Computed values

## B1 N1 [P-6m2], -3% [11-20] uniaxial strain
HSE06@PBE results
computed band gap: 5.61 eV
experimental value: unstrained B1 N1 (P-6m2): optical gap 6.04 eV (deep-UV cryogenic micro-photoluminescence of the exciton)

## Al1 B1 P2 [P-4m2]
MACE-MPA-0 (machine-learned potential) results
ΔE_f: -0.25 eV per atom

## Al1 Ga2 P3 [P3m1], +2.4% biaxial strain in (0001), no Poisson relaxation
PBE0@PBE results
computed band gap: 2.78 eV

## Mg2 O5 Zn3 [Cm]
DFT-LDA results
lattice parameter along the a axis: 10.55 Å
b lattice parameter: 3.201 Å
c-axis lattice parameter: 7.807 Å
ρ_calc: 4.709 g/cm³
mean nearest-neighbour (NN) spacing: 1.948 Å
interaxial angle β in the conventional cell: 119.7 degrees

## MnFe6Co [P4/mmm]
TPSS results
density of states within about 0.2 eV of the Fermi energy: 0.671 states/eV per atom
spin polarization around the Fermi energy: 17.16 %
largest single-site spin moment (m_max): 2.390 μ_B

## B2AlSb3 [P3m1]
GGA-PBEsol results
ΔE_f: 0.36 eV per atom

## Mn2 Sn1 W1 [Fm-3m], biaxial ε_∥ = +3.6%, (001) plane
r2SCAN meta-GGA results
remark: doubtful
density of states within about 0.2 eV of the Fermi energy: 0.228 states/eV per atom

## C12 Cd1 Li1 [P6/mmm]
DFT-LDA results
density of states within about 0.4 eV of the Fermi energy: 0.137 states/eV per atom

## Ge1 Mo2 Nb1 Si5 [Cm]
revTPSS results
density of states within about 0.2 eV of the Fermi energy: 0.310 states/eV per atom

## AgMg2GaSe4 [Pmn21]
GGA-PBEsol results
effective mass of electrons: 0.14 m_0

## Ca2 O6 Sc1 Ta1 [Pmm2], using the ScPb2TaO6 cell parameters
GGA-PBEsol results
remark: doubtful
effective mass of electrons: 0.91 m_0

## Hf1 O8 Zr3 [Immm], using the HfTi3O8 cell parameters
GGA-PBE results
computed band gap: 3.92 eV

## As1 Na2 P1 Re2 [P4mm]
PET-OMat-S (machine-learned potential) results
lowest zone-centre optic mode frequency (negative when imaginary): 76.76 cm⁻¹

## zinc-blende InAs [F-43m], +2% biaxial strain in the (110) plane
SevenNet-l3i5 (machine-learned potential) results
lowest zone-centre optic mode frequency (negative when imaginary): 190.2 cm⁻¹

## Bi4 Ca2 Hf1 Mn1 [P-4m2], biaxial ε_∥ = -0.75%, (001) plane
GGA-PBEsol results
out-of-plane strain normal to (001): 0.736 %

## C2 Co2 Sm1 [Fddd]
GGA-PBE results
ΔE_f: -0.15 eV per atom

## Ti2Nb2MoN5 [Cm], +3.6% biaxial strain in the (001) plane, other dimensions held
GGA-PBEsol results
density of states within about 0.2 eV of the Fermi energy: 0.494 states/eV per atom
energy relative to the unstrained structure: 55.19 meV/atom
mean in-plane stress (negative in compression): 22.73 GPa

## MoSeTe, sheet, +1.2% biaxial strain in its plane
MACE-MPA-0 (machine-learned potential) results
remark: without LO-TO splitting
highest optical phonon frequency at Γ: 299 cm⁻¹

## nitratine (NaNO3), biaxial ε_∥ = -3%, (0001) plane
HSE03 results
computed band gap: 4.62 eV

## Ga4 S3 Se1 [P3m1]
PET-OMat-S+D3(BJ) (machine-learned potential) results
V/N: 22.2 A^3/atom

## Mo1 Re1 S4, two-dimensional structure, isotropic in-plane strain of +3%
GGA-PBE results
density of states within about 0.2 eV of the Fermi energy: 0.576 states/eV per atom
energy relative to the unstrained structure: 11.48 meV/atom
mean in-plane stress (σ_xx + σ_yy)/2 (negative in compression): 2.181 N/m

## Ga1 In1 Nb2 S4 Se4, two-dimensional structure, using the ScInNb2S4Se4 cell parameters
GGA-PBE results
mean nearest-neighbour (NN) spacing: 2.452 Å
thickness excluding van der Waals radii: 3.240 Å
Ga-site bond length averaged over the 6 nearest neighbours: 2.663 Å

## As1 Mo2 P1 [P-6m2]
r2SCAN meta-GGA results
density of states within about 0.2 eV of the Fermi energy: 0.413 states/eV per atom
avg. Fermi velocity v_F: 5.874 10⁵ m/s

## In5Sb4Bi [Imm2], +1.5% biaxial strain in the (001) plane
PET-OMat-S (machine-learned potential) results
energy relative to the unstrained structure: 1.904 meV/atom
mean in-plane stress (negative in compression): 0.579 GPa